We ran PBEsol on Sr₂MnNiO₆ (P4/mmm) and found that its density of states within about 0.2 eV of the Fermi energy is 0.775 states/eV per atom and its largest local spin magnetic moment μ_spin is 2.279 μ_B.

We ran GW (G₀W₀@PBE) on löllingite (FeAs₂) and found that its computed minimum direct band gap is 0.609 eV.

We ran SevenNet-0 (machine-learned potential) on RuNiCuAl (P4mm) (remark: doubtful: it relaxed to a cell whose proportions differ from the given one's by over 8%) and found that its average volume per atom is 13 A^3/atom.

We ran mBJ on BiTaO₄ (Cmmm) and found that its hole conductivity effective mass (directional harmonic mean) is 0.467 m₀.

When Ti2NbS2Se4 (P3m1) is calculated with rev-vdW-DF2, the average volume per atom is 21 A^3/atom.

When fluorite-type CoSi₂ (Fm3̄m) is calculated with LDA, the average volume per atom is 12 A^3/atom. Experiment gives it a volume of 12.87 Å³/atom (diffraction).

We ran PBEsol on AgInW₂O₈ (P2/c) ((001)-plane biaxial strain: -2.4%, cell clamped out of plane) and found that its E(ε) − E(0) is 13.23 meV/atom and its avg. in-plane stress (+ = tension) is -6.765 GPa.

We ran MACE-MPA-0 (machine-learned potential) on SnGe₃Si₂N₈ (Pm) ((001) plane strained biaxially by +2%) and found that its E(ε) − E(0) is 8.307 meV/atom and its avg. in-plane stress (+ = tension) is 5.111 GPa.

When HfSi5N8 (I-4) is calculated with LDA, the electron band mass is 0.78 m₀.

We ran PET-MAD-S 1.6 (machine-learned potential) on Cd₃Zn₂O₅ (R3̄m) (+2% strain along [0001], no Poisson relaxation) and found that its E(ε) − E(0) is 3.627 meV/atom and its σ (uniaxial, tension positive) is 4.949 GPa.

When Au4Ag (C2/m) (+1% uniaxial strain along [010]) is calculated with PBEsol, the average volume per atom is 17 A^3/atom.

When cubic Rb₂SiF₆ (Fm3̄m) (+1% [001] uniaxial strain) is calculated with r²SCAN (remark: without LO-TO splitting), the highest phonon wavenumber at q = 0 (without LO–TO splitting) is 727 cm-1. In experiments on unstrained Rb2SiF6 (Fm-3m), the highest zone-centre phonon is 732 cm⁻¹ (powder, infrared absorption in Nujol mull).

When SnBiSbSe4 (R3m) is calculated with LDA, the G_VRH is 30.85 GPa, the polycrystalline Young's modulus (Hill) is 76.66 GPa, the elastic tensor component C11 is 101.0 GPa, the elastic tensor component C12 is 28.03 GPa, the elastic tensor component C13 is 33.22 GPa and the elastic tensor component C33 is 63.89 GPa.

When Al4NPAs2 (I-4) is calculated with PBE (remark: doubtful: it includes the strain energy of another functional's geometry), the formation energy is -0.6 eV per atom.

We ran PBEsol on a sheet of TaSnS4 and found that its unit-cell edge length a is 3.504 angstrom, its unit-cell edge length b is 6.431 angstrom, its mean nearest-neighbour (NN) spacing is 2.477 angstrom, its thickness excluding van der Waals radii is 2.876 angstrom, its minimum distance from Ta to its nearest neighbors is 2.445 angstrom and its longest Ta bond length in the first coordination shell is 2.473 angstrom.

When Ti₃Nb₂N₅ (R3̄m) (at 3 GPa) is calculated with PET-OMat-S (machine-learned potential), the average volume per atom is 10 A^3/atom.

When hexagonal CdSe ((0001)-plane biaxial strain: +1.6%, cell clamped out of plane) is calculated with PBEsol, the computed E_gap is 0.5 eV. In the lab, unstrained CdSe (P63mc) shows a band gap of 1.8 eV (295 K).

We ran PBEsol on SnSiO₄ (Ima2) (remark: doubtful) and found that its hole conductivity effective mass (directional harmonic mean) is 1.770 m₀.

We ran PET-OMat-S+D3(BJ) (machine-learned potential) on cinnabar-type HgSe (P3221) and found that its average volume per atom is 26 A^3/atom. Measurements on HgSe (F-43m) find a volume of 28.15 Å³/atom (diffraction).

When TaNb₄N₅ (Cm) (-3% strain along [001], no Poisson relaxation) is calculated with r²SCAN (remark: doubtful), the E(ε) − E(0) is 24.06 meV/atom.

We ran PBE on Cu3Au-type MnNi₃ and found that its density of states at the Fermi level is 0.900 states/eV per atom, its degree of spin polarisation around EF is -0.16 % and its largest local spin magnetic moment μ_spin is 3.252 μ_B. When it is measured, the ordered moment is 3.18 μB (Cu3Au type, ordered, for Mn, 298 K, neutron diffraction).

When Pb₂FeTaO₆ (P4/mmm) ([110]–[001] shear strain: +5.4%) is calculated with PBEsol (remark: not the ground state), the magnetic moment is 0.4 μB/atom.

We ran PET-MAD-S 1.6 (machine-learned potential) on C15 YIr2 (Fd-3m) (+1% biaxial strain in the (001) plane) and found that its E(ε) − E(0) is 2.397 meV/atom and its avg. in-plane stress (+ = tension) is 2.126 GPa.

We ran PBEsol on Zr2TiN3 (P2/m) and found that its average volume per atom is 11 A^3/atom.

When naquite (FeSi) is calculated with PBEsol, the density ρ is 6.515 g cm⁻³, the mean nearest-neighbour (NN) spacing is 2.261 angstrom, the unit-cell edge length a is 4.407 angstrom and the average nearest-neighbor distance at the 13-coordinate Fe site is 2.521 angstrom. Measurements on it find a density of 6.16 g/cm³ (X-ray) and a = 4.49 Å (B20, powder, mechanically alloyed, formed alongside B2 Fe(Al,Si)).

We ran MACE-MPA-0 (machine-learned potential) on AgCuAs₂S₂ (Pmn2₁) ((001) plane strained biaxially by -0.5%) and found that its average volume per atom is 22 A^3/atom.

We ran PBE on Ru₃SiGe₄ (P3m1) (remark: doubtful: it includes the strain energy of another functional's geometry) and found that its formation energy is 0.1 eV per atom.

When PbCu2O3 (Cmmm) is calculated with r²SCAN, the computed E_gap is 0.0 eV.

When Tl₆SiGeF₁₄ (Cmmm) (at 4.5 GPa) is calculated with PBEsol, the average volume per atom is 15 A^3/atom.

When Ga₆P₅As (P4̄m2) (+1% [100] uniaxial strain) is calculated with PBEsol, the average volume per atom is 21 A^3/atom.

When Pd₄SiGe (P6̄m2) is calculated with PBEsol, the unit-cell edge length a is 4.209 angstrom, the c is 5.579 angstrom, the density ρ is 10.21 g cm⁻³, the mean nearest-neighbour (NN) spacing is 2.538 angstrom, the minimum distance from Si to its nearest neighbors is 2.430 angstrom and the longest Si bond length in the first coordination shell is 2.430 angstrom.

When InGaSbCl (P3m1) is calculated with rev-vdW-DF2, the formation energy is -0.3 eV per atom.